Simulation summary

| Compound | Symmetry | Case | Method | Heat of formation [eV atom⁻¹] | experimental value |
|---|---|---|---|---|---|
| CsSmGeSe$_{4}$ | P2$_{1}$2$_{1}$2$_{1}$ | - | RPBE | -1.1 | - |
| L10 iron platinum | P4/mmm | - | HSE06, corrected for spin-orbit coupling | -0.5 | formation enthalpy = -0.238 eV per atom (give or take 0.02) |
| α-lithium zinc phosphate | - | - | revPBE+D3 | -2.1 | - |
| Na2Be4(B2O5)(BO3)2 | P1 | - | DFT (PBE) | -2.5 | - |
| α-tin(II) sulfide | Pnma | - | DFT (PBEsol) | -0.5 | formation enthalpy = -100 kJ/mol, or -0.5182 eV/atom (298 K) |
| cubic barium fluoride | Fm-3m | - | DFT-LDA | -4.1 | formation enthalpy = -1207.1 kJ/mol, or -4.1703 eV/atom (298 K) |
| tantalum tetrachloride (TaCl$_{4}$) | C2/m | - | rVV10 | -1.5 | formation enthalpy = -705 kJ/mol (monoclinic, 298 K) |
| LaVI5O16 | P21/c | - | DFT (r2SCAN) | -1.0 | - |
| LaAl | Cmcm | - | DFT-LDA | -0.4 | - |
| rock-salt PbSe | Fm-3m | - | PBE0 | -0.6 | formation enthalpy = -0.5144 eV/atom (powder, oxide-melt solution calorimetry) |
| α-sodium trioxovanadate(V) | - | - | LAK | -2.6 | formation enthalpy = -1148 kJ/mol (298 K, Barin's thermochemical tables) |
| RbPb$_{2}$Br$_{5}$ | I4/mcm | - | r²SCAN0 | -1.4 | - |
| B2 ScRh | - | - | LAK | -1.1 | formation enthalpy = -189 kJ/mol |
| β-cobalt aluminide | - | - | AM05 | -0.6 | formation enthalpy = -110.5 kJ/mol (cubic, 298 K) |
| ferric oxychloride (FeOCl) | Pmmn | - | r²SCANh | -1.6 | formation enthalpy = -411 kJ/mol (powder, 298.15 K, HCl solution calorimetry) |
| PbCl2-type tin(II) chloride | - | - | hybrid DFT (HSE06) | -1.0 | formation enthalpy = -328 kJ/mol, or -1.13 eV/atom (298 K) |
| ScPd | Pm-3m | - | LAK | -0.8 | formation enthalpy = -178 kJ/mol (give or take 0.023, by direct synthesis calorimetry) |
| RbSb | P212121 | - | DFT (PBE) | -0.4 | formation enthalpy = -100 kJ/mol (298.15 K, National Bureau of Standards selected value) |
| LiTi$_{2}$O$_{4}$ spinel | - | - | RPBE | -2.7 | - |
| Ni3Sn-type lanthanum trialuminide | P6$_{3}$/mmc | - | PET-OMATPES (a learned potential that was trained on r²SCAN), at its own relaxed structure and not DFT's | -0.5 | formation enthalpy = -176 kJ/mol, or -0.456 eV/atom (powder, direct calorimetry) |
| AlB2-type tantalum diboride | P6/mmm | at the r²SCAN equilibrium geometry | RPA | -0.7 | formation enthalpy = -50.2 kcal/mol |
| LaV$_{2}$Al$_{20}$ | Fd-3m | - | r²SCAN+D3 | -0.2 | - |
| trimanganese silicide (Mn$_{3}$Si) | Fm-3m | - | DFT (r2SCAN) | -0.2 | formation enthalpy = -0.295 eV/atom (298 K) |
| copper iron selenide (CuFeSe$_{2}$) | P-42m | - | PBE0 | -0.5 | - |
| Bi$_{3}$O$_{4}$Cl | C2/c | - | rev-vdW-DF2 | -1.4 | - |
| ilmenite (ferrous titanate) | - | - | r²SCANh | -2.7 | formation enthalpy = -1233.3 kJ/mol (ilmenite, 298 K) |
| spinel mercury indium sulfide | - | - | HSE06, corrected for spin-orbit coupling | -0.6 | - |
| cubic Laves phase LaAl2 | Fd-3m | - | r²SCANh | -0.6 | formation enthalpy = -36 kcal/mol (298 K) |
| SmS | Fm-3m | - | MACE-MPA-0 (a learned potential that was trained on PBE), at its own relaxed structure and not DFT's | -2.0 | formation enthalpy = -431 kJ/mol (cubic, 298 K) |
| Rb(H$_{2}$SeO$_{3}$)(HSeO$_{3}$) | P2$_{1}$2$_{1}$2$_{1}$ | - | BEEF-vdW | -1.0 | - |
| Li$_{2}$In$_{2}$GeSe$_{6}$ | Cc | - | vdW-DF-cx | -0.7 | - |
| Pd$_{2}$In$_{3}$ | P-3m1 | - | HSEsol | -0.7 | formation enthalpy = -0.591 eV per atom (at 300 K, by direct drop calorimetry) |